With PBEsol, quasi-harmonic to first order, we obtain for Zr5Si3C (P63/mcm, No. 193) an α_L (directional mean, 300 K, PBEsol) of 7.0 ppm/K, a mean linear CTE (300–1000 K, PBEsol) of 7.7 ppm/K, an average Grüneisen parameter at 300 K (PBEsol) of 1.43 and an α_V B_T (300 K, PBEsol) of 3.11 MPa/K.
Calculations on ThBeB2O6 (P21, No. 4) with r2SCAN yield an ε_s of 21.
Calculations on NbSe (P-6m2) with r²SCAN+rVV10 yield a formation energy from the elements of -0.7 eV atom⁻¹.
Calculations on ScLi4SeBr5 (C2/m, No. 12) with r2SCAN yield an ε_s of 15.
Calculations on Au3Na2CsP2 (R-3m, No. 166) with optB86b-vdW yield a total magnetic moment per atom of 0.0 μB/atom.
With a calculation of effective masses (r²SCAN on HSE06's structure, without spin-orbit coupling), we obtain for PdAgCsCl6 (F-43m, No. 216) a r2SCAN DOS effective mass of the heavier carrier (electron or hole) of 10.42 m0.
Calculations on two-layer pseudowollastonite (monocalcium silicate) with HSE06 yield an ε_s of 10. Experimentally, it has a static permittivity of 6.82 (α, ceramic, microwave frequency).
Calculations on ZnRaAsF (P4/nmm, No. 129) (temperature: 300) with r²SCAN+rVV10 yield a lattice thermal conductivity along the most conductive direction at 300 K (BTE, r2SCAN) of 4.45 W/(m·K), a vdW-corrected r2SCAN phonon thermal conductivity κ_ph in the direction of poorest heat conduction at 300 K of 2.87 W/(m·K), a lattice thermal conductivity anisotropy κ_max/κ_min at 300 K (dispersion-corrected r2SCAN) of 1.5, an isotropic average of the lattice thermal conductivity tensor at 300 K without isotopic disorder (phonon Boltzmann equation, r2SCAN meta-GGA) of 3.95 W/(m·K), a mode-averaged phonon linewidth normalized by frequency at 300 K in r2SCAN with van der Waals corrections of 2.0 % and a wave-like tunneling fraction of the lattice thermal conductivity at 300 K from the Boltzmann transport equation with r2SCAN of 3 %.
With r2SCAN, we obtain for Ba3(BO3)As (P63/mmc) a volume per atom of 23 Å^3/atom. In experiments on Ba3(BO3)As (P63/mmc), the volume is 22.50 Å³/atom (diffraction).
With phonons alone in PBEsol, at 300 K, we obtain for K3H (P-3m1, No. 164) an electron mean free path at 300 K of 19.1 nm.
With r2SCAN, we obtain for NiPd4GaSn2 (I4/mcm) a density ρ of 10.41 g/cm^3, an energy relative to the most stable decomposition products of 47 meV atom⁻¹, a crystal binding energy relative to isolated atoms of 4.26 eV atom⁻¹ and a DOS(E_F) of 0.26 per eV per atom.
Calculations on CeNH (P4/nmm, No. 129) with the Bethe-Salpeter equation (on r²SCAN's bands) yield a BSE binding energy of the lowest singlet exciton of 0.114 eV and an energy offset ΔE of the lowest optically bright exciton from the lowest singlet state of 87 meV.